Task: estimate the DFT-LDA result for a sheet of β-InSe (P63/mmc) (2 layers).
Answer: electron affinity 5.0 eV
In the lab, InSe (layered, R3m) shows an electron affinity of 4.45 eV (few layers).

Task: estimate the r²SCAN+rVV10 result for a sheet of CdI2-type PtSe2 (2 layers).
Answer: electron affinity 4.7 eV

Q: What does HSE06@PBE give for a (001)-oriented surface of AlTaO4 (#13) (4.9 Å film)?
A: The electron affinity is 3.4 eV.

Q: What does DFT (PBEsol) give for a (010)-oriented surface of InGa4As3Sb2 (#8) (8.4 Å film)?
A: The electron affinity is 4.0 eV.